DFT results

[r2SCAN+rVV10] C30H18 (P21/c) (remark: doubtful): m_e* = 2.60 mₑ
[HISS] tetragonal MnFe₅Ga₄ (P4/mmm) (remark: doubtful: it relaxed to a cell whose proportions differ from the given one's by over 8%): calculated band gap E_g = 0.00 eV
[MACE-MPA-0 (machine-learned potential)] trigonal HfTi₃Si₂C₆ (P3m1): min. optical phonon freq. at Γ (imag. as negative) = 48.53 cm^-1
[PBEsol] trigonal Ca₃Cu₂Cd₂P₄ (P-3m1) (remark: doubtful: the gap is so narrow that the bands may be inverted): m_e* = 0.79 mₑ
[HSE06+D3(BJ)] N (P42/mnm): m_e* = 1.12 mₑ
[r2SCAN] monoclinic Rb₂AsGeH (P2₁/m): enthalpy of formation = -0.39 eV per atom
[PET-OMat-S (machine-learned potential)] tetragonal Nb₃Mn (P4/nmm) (remark: not the ground state): enthalpy of formation = 0.06 eV per atom
[r2SCAN] hexagonal RbICl₂ (P6₃/mmc): enthalpy of formation = -1.29 eV per atom [experimental value: RbICl2 (Pnma): formation enthalpy -491.3 kJ/mol (powder, reaction calorimetry with aqueous silver nitrate)]
[LDA] dhcp Al, (0001)-plane biaxial strain: +1.5%: volume per atom = 16.2 Å³/atom [experimental value: unstrained Al (Fm-3m): volume 16.41 Å³/atom (diffraction)]
[r2SCAN] AgSbS2 (Pnma), +0.5% biaxial strain in the (010) plane: calculated band gap E_g = 1.47 eV [experimental value: unstrained AgSbS2 (miargyrite, monoclinic, Cc): band gap 1.72 eV (powder, diffuse reflectance spectroscopy)]
[r2SCAN] In5GaAlP7 (R3m), +1.2% biaxial strain in the (0001) plane: m_e* = 0.12 mₑ
[DSH] cubic Na₃TeF (Pm-3m), (001)-plane biaxial strain: +1.5%: calculated E_g^dir = 4.004 eV
[r2SCAN] orthorhombic Gd₃Pb₇ (Cmmm): N(E) within ~0.2 eV of E_F = 0.437 states/eV per atom, spin polarization around the Fermi energy = -3.45 %, G_VRH = 25.83 GPa, modulus of elasticity (Hill average) = 66.87 GPa, highest spin magnetic moment among all atomic sites = 7.192 μB, isotropic Poisson ratio (VRH) = 0.294
[r2SCAN] trigonal RbLiGeF₆ (P312) (remark: doubtful): hole effective mass (harmonic mean over directions) = 7.915 mₑ
[LDA] rhombohedral RuCl₂F₆ (R-3) (remark: doubtful: it includes the strain energy of another functional's geometry): enthalpy of formation = -1.46 eV per atom
[B1WC] Cs3ScF6 (Fm-3m): calculated band gap E_g = 8.10 eV
[GW (G₀W₀@r2SCAN)] monoclinic Bi₂SSe₂ (C2/m): calculated E_g^dir = 1.076 eV
[rVV10] cubic NiSe₂ (Pa-3): enthalpy of formation = -0.21 eV per atom [experimental value: formation enthalpy -26 kcal/mol (298 K)]
[HSE06@PBE] orthorhombic BeSiN₂, -2.4% strain along the [010] axis, no transverse cell relaxation: calculated E_g^dir = 6.626 eV
[MACE-MPA-0 (machine-learned potential)] tetragonal ordered Nb₀.₇₅Ta₀.₂₅Mo (P4/mmm): enthalpy of formation = -0.14 eV per atom
[SevenNet-0+D3(BJ) (machine-learned potential)] monoclinic C₈H₁₈N₂S₄ (C2/m) (remark: doubtful: it relaxed to a cell whose proportions differ from the given one's by over 8%): enthalpy of formation = -0.22 eV per atom
[PBEsol] tetragonal Ag₂FeCuSb₂O₈ (P-4) (remark: without LO-TO splitting): highest phonon wavenumber at q = 0 (without LO–TO splitting) = 660 cm^-1
[PET-OMAD-S (machine-learned potential)] HgMg4S2Te3 (R3m): volume per atom = 29.0 Å³/atom
[SevenNet-0 (machine-learned potential)] hexagonal SnHg₂F₆ (P-62m): min. optical phonon freq. at Γ (imag. as negative) = -25.70 cm^-1
[MVS] trigonal InAl₂P₂As (P3m1): calculated E_g^dir = 1.889 eV
[PBEsol] Ru2Ir9Co (P4/mmm): N(E) within ~0.4 eV of E_F = 0.993 states/eV per atom, spin polarization around the Fermi energy = -0.67 %, highest spin magnetic moment among all atomic sites = 0.593 μB
[MACE-MPA-0 (machine-learned potential)] tetragonal AuAlGeSe₄ (I-4): min. optical phonon freq. at Γ (imag. as negative) = 22.62 cm^-1
[r2SCAN] orthorhombic HgWO₄ (Cmcm): volume per atom = 13.6 Å³/atom [experimental value: HgWO4 (C2/c): volume 13.47 Å³/atom (295 K, diffraction)]
[optB88-vdW] NaZnP (P-6m2) (remark: without LO-TO splitting): highest phonon wavenumber at q = 0 (without LO–TO splitting) = 342 cm^-1
[HSE06+D3] rhombohedral Ge₂O₃H₂ (R-3): onset energy of strong light absorption (abs. coeff. 10/μm) = 6.931 eV, reflectance R at λ = 589 nm = 5.269 %, refractive index n (λ = 589 nm) = 1.596, extinction coefficient at 589 nm = 0.000, refractive index n (λ = 193 nm) = 1.900, extinction coefficient at 193 nm = 0.000
[rev-vdW-DF2] Hf2ZrSnSe8 (C2/m): avg. NN distance at the Sn site (6 neighbors) = 2.749 Å
[PBEsol] tetragonal Ba₂Mg₄InSn₃ (P-4m2): volume per atom = 28.3 Å³/atom